| Compound | Space group | System | Functional | V/N [Å³ per atom] | observed |
|---|---|---|---|---|---|
| orthorhombic Cu6B2C3O3 | Pmm2, No. 25 | - | LDA | 9.8 | - |
| trigonal SiO2 | P3_121, No. 152 | - | r²SCAN | 12.6 | volume 12.55 Å³/atom (diffraction) |
| orthorhombic In6P5As | C222, No. 21 | -0.8% biaxial strain in the (001) plane | GFN1-xTB (tight binding) | 26.7 | - |
| triclinic In2CuSe3Br | P1, No. 1 | +2% uniaxial strain along [100] | MACE-MPA-0 (machine-learned potential) | 29.3 | - |
| orthorhombic Ni2LiNaO3 | P2_12_12_1, No. 19 | - | PBE+U | 11.5 | - |
| Ge6SSe2Te3 | C2/m | at 1.5 GPa | vdW-DF-cx | 23.8 | - |
| SiGe | Imm2 | - | optB88-vdW | 22.5 | - |
| orthorhombic Zr2Au2Rb2PN3 | Fmm2, No. 42 | - | vdW-DF-cx | 25.0 | - |